Task: estimate the hybrid DFT (HSE06) result for SrCd3O4 (P2/c).
Answer: volume 13.9 Å³/atom

Q: What does r²SCAN+rVV10 give for Cd2Ni3O8 (C2/m)?
A: The volume is 10.6 Å³/atom.

Experiment gives Al2O3 (R-3c) a volume of 8.47 Å³/atom (diffraction).
Q: What does r²SCAN0 give for CaIrO3-type Al2O3 (Cmcm)?
A: The volume is 8.0 Å³/atom.

Task: estimate the r²SCAN+U result for BaV2O6 (C2).
Answer: volume 19.5 Å³/atom

Q: What does r²SCAN+U give for normal spinel Mg2TiO4?
A: The volume is 10.5 Å³/atom.

Task: estimate the r²SCAN+rVV10 result for Hg4As3P5 (P1).
Answer: volume 23.4 Å³/atom

Q: What does r²SCANh give for LuScAl2O6 (Pmc21)?
A: The volume is 9.6 Å³/atom.

Q: What does r²SCAN+rVV10 give for Sr3MoO5 (P4/mmm)?
A: The volume is 15.0 Å³/atom.